DFT results

Compound & Symmetry & Case & expt. & Method & Remark & V/N [Å3/atom] \\
\hline
beta-zirconium & Im$\bar{3}$m, cubic & - & volume = 23.72 Å³/atom (diffraction) & DFT-r2SCAN & - & 23 \\
Fe$_{2}$CoMn & R3m, rhombohedral & biaxial ε$_{∥}$ = -1%, (0001) plane & - & CHGNet 0.3.0 (machine-learned potential) & - & 11 \\
Li$_{6}$ZnO$_{4}$ & P4$_{2}$/nmc, tetragonal & biaxial ε$_{∥}$ = +1%, (001) plane & - & PET-OMAD-S (machine-learned potential) & - & 9 \\
CaZnF4 & I41/amd & - & CaZnF4 (I41/a): volume = 13.00 Å³/atom (diffraction) & PET-OMat-S+D3(BJ) (machine-learned potential) & - & 12 \\
CaMnPBr & P4/mmm, tetragonal & - & - & DFT-PBEsol & not the ground state & 22 \\
WVO$_{4}$ & Cmmm, orthorhombic & AFM, alternating (001) planes & - & vdW-DF2 & - & 11 \\
ZrSiC$_{2}$ & P3m1, trigonal & - & - & PET-OMat-S (machine-learned potential) & - & 13 \\
Cs$_{2}$PtC$_{2}$ & P$\bar{3}$m1, trigonal & - & volume = 28.71 Å³/atom (diffraction) & PET-OMAD-S (machine-learned potential) & - & 28 \\
titanium dioxide (TiO$_{2}$) & P3$_{1}$21, trigonal & - & TiO2 (P42/mnm): volume = 10.41 Å³/atom (diffraction) & rigid-ion Morse (force field) & - & 19 \\
ZrTiNb$_{4}$N$_{6}$ & C2, monoclinic & - & - & DFT-r2SCAN & - & 11 \\
buetschliite (K$_{2}$CaC$_{2}$O$_{6}$) & - & - & volume = 13.83 Å³/atom (diffraction) & DFT-PBEsol & - & 14 \\
Li$_{2}$ScNbRh$_{4}$ & R$\bar{3}$m, rhombohedral & - & - & DFT-PBE & - & 15 \\
monoclinic GaVC₂ & Cm & +1.5% biaxial strain in the (001) plane & - & DFT-PBEsol & - & 12 \\
Ti$_{3}$VC$_{2}$N$_{2}$ & Cm, monoclinic & - & - & PET-MAD-S 1.6 (machine-learned potential) & - & 10 \\
Cu$_{6}$SbAsSe$_{8}$ & Amm2, orthorhombic & - & - & PET-OMat-S (machine-learned potential) & - & 23 \\
zinc blende cadmium selenide & F$\bar{4}$3m, cubic & - & CdSe (P63mc): volume = 28.05 Å³/atom (diffraction) & DFT-PBEsol & - & 28 \\